DFT results

When Bi₂Te [No. 164] is calculated with r2SCAN+D4, the atomic volume is 35 Å³/atom. When L12 ScPt3 [Pm-3m] is calculated with r2SCAN, the ρ_calc is 16.63 g/cc, the decomposition energy (negative if stable) is -134 meV/atom, the atomisation energy per atom is 6.39 eV per atom and the D(E_F) is 0.73 per eV per atom. We ran r2SCAN on Na₇Ir₈O₂₄ [No. 146] and found that its ΔE_f is -1.1 eV per atom. When gallium sesquisulfide (Ga₂S₃) [No. 82] is calculated with r2SCAN+rVV10, the effective hole mass m_h* along the direction of smallest mass is 8.80 mₑ, the highest hole effective mass in any crystal direction is 11.77 mₑ, the abs(E_v↑ − E_v↓) is 0.00 eV and the energy separation to the next band at the valence band maximum is 0.14 eV. We ran r2SCAN on Ba₂CeRuO₆ [No. 225] and found that its atomic volume is 15 Å³/atom. When RuP3O9 [P-1] is calculated with r2SCAN, the ΔE_f is -2.0 eV per atom. We ran PBEsol on α-PbO2-type germania and found that its ρ_calc is 6.27 g/cc and its decomposition energy (negative if stable) is 33 meV/atom. Experiment gives GeO2 (rutile, P42/mnm) a density of 6.2777 g/cm³ (298 K, X-ray density). When tellurium dioxide (TeO₂) [No. 19] is calculated with r2SCAN+rVV10, the ΔE_f is -1.1 eV per atom. Experimentally, TeO2 (P41212) has a formation enthalpy of -322.7 kJ/mol. We ran r2SCAN on Rb₆K₂Na₃InAl₄F₂₄ [No. 8] and found that its shear modulus G is 24 GPa and its tensile modulus is 61 GPa. When Zn₂InGaAl₂Sn₂N₈ [No. 7] is calculated with HSE06, the calculated smallest direct gap is 2.14 eV. When a Ni₃ZnN(111) slab [No. 221] (ISPIN = 1) is calculated with r2SCAN, the work function Φ is 5.3 eV. When LaAsS [No. 11] is calculated with r2SCAN+rVV10, the minimum site-exchange energy of two unlike atoms is 4.69 eV.